Cs2 Ge1 Te3 in C2/m, monoclinic | DFT-r2SCAN | cell volume per atom: 49 Å³ per atom
Al2 As4 Ge1 Zn1 in P4̄2m, tetragonal, (211) facet | DFT-r2SCAN | surface energy: 0.9 J m-2
Ba1 Ge2 Sr1 in Pmmn, orthorhombic | DFT-r2SCAN | B_0: 35 GPa
Al1 Co2 Hf1 in Fm3̄m, cubic | DFT-r2SCAN | largest local moment: 1.17 μ_B | magnetisation μ_0M: 0.00 T | absolute DOS spin polarization at E_F: 0.00 % | energy change from FM to the most stable non-FM ordering: -37 meV per magnetic atom [observed: saturation moment per atom 0.205 μB]
HfV11O18 in P1 | DFT-r2SCAN | B_0: 216 GPa
Sr₂Nb₂O₇ (strontium pyroniobate) in P4₁2₁2, tetragonal | r2SCAN+rVV10 (remark: with most of the surface rearranged) | average surface energy of the equilibrium crystal shape: 1.18 J m-2 | percentage of total facet area from the dominant form in the equilibrium morphology: 42 % | flatness of the Wulff polyhedron: 1.06 | elongation of the Wulff polyhedron: 1 | particle sphericity from the Wulff construction: 0.94 | formation energy of a 5 nm nanoparticle: -3.050 eV per atom
As12 Be1 Cd7 P4 Si7 Ti1 in P1, triclinic | B3LYP | cell volume per atom: 24 Å³ per atom
P₄O₆ (phosphorus trioxide) in P2₁/m, monoclinic, (120) facet | r2SCAN+rVV10 | surface energy: 0.1 J m-2
B4 Ga2 Ti3 in P6̄m2, hexagonal, (0001) facet | DFT-r2SCAN | E_vac − E_F: 4.4 eV
Al2 Cu1 Ir1 in Fm3̄m, cubic | r2SCAN+rVV10 | magnetization M: 0.0 Bohr magnetons per atom
Co2 Fe5 Ga1 in P4/mmm, tetragonal, (001) facet, slab: large | DFT-r2SCAN | adsorption energy E_ads of H at the r2SCAN level: -0.44 eV | adsorption energy E_ads of N at the r2SCAN level: -1.53 eV | r²SCAN adsorption energy difference ΔE_H* − ΔE_N*: 1.09 eV
Mg2OS in Pmmn | DFT-r2SCAN | B_0: 100 GPa
Be1 Mg15 O16 in R3m, rhombohedral | r2SCAN0 | magnetization M: 0.0 Bohr magnetons per atom
Cu1 Hf2 Te2 Y2 in I4/mmm, tetragonal | DFT-r2SCAN | calculated density: 8.57 g/cm^3 | cohesive energy: 5.01 eV per atom | N(E_F): 0.662 per eV per atom
F7 Ga1 Sn1 in P2₁, monoclinic | DFT-HSE06 | calculated direct band gap: 5.53 eV
Al1 Cu16 Si7 Te32 Y1 Zn7 in Cm, monoclinic, (021) facet | DFT-r2SCAN (remark: may be polar) | surface energy: 0.4 J m-2
K6 S9 Si1 Sn2 in Pnma, orthorhombic | DFT-r2SCAN | calculated density: 2.62 g/cm^3 | energy above the lowest-energy combination of other phases: 47 meV atom⁻¹ | cohesive energy: 3.49 eV per atom
Al4 Ga1 P5 in P2₁, monoclinic | DFT-HSE06 | calculated energy gap: 2.5 eV
LaNiZn in Pnma, (101) surface, no spin | DFT-r2SCAN | surface energy: 1.0 J m-2
Cu2 Ge1 Mg1 O4 in P2/c, monoclinic | DFT-r2SCAN | cell volume per atom: 11 Å³ per atom
Bi1 Ge1 I1 Mg4 in P3̄m1, trigonal | the single-layer tool (HSE06, on r2SCAN+rVV10's structure) | free-standing single-layer band gap calculated with the HSE06 hybrid functional: 0.87 eV
SrO (strontium oxide) in P3̄m1, trigonal | DFT-r2SCAN | ΔE_f: -2.9 eV per atom [observed: SrO (Fm-3m): formation enthalpy -590.4 kJ/mol, or -3.06 eV/atom (298 K)]
BaTa₂O₆ (barium metatantalate) in Pbam, orthorhombic | DFT-r2SCAN | cell volume per atom: 14 Å³ per atom
Al3 Ni4 Sc2 in Cmce, orthorhombic | DFT-r2SCAN | magnetization M: 0.0 Bohr magnetons per atom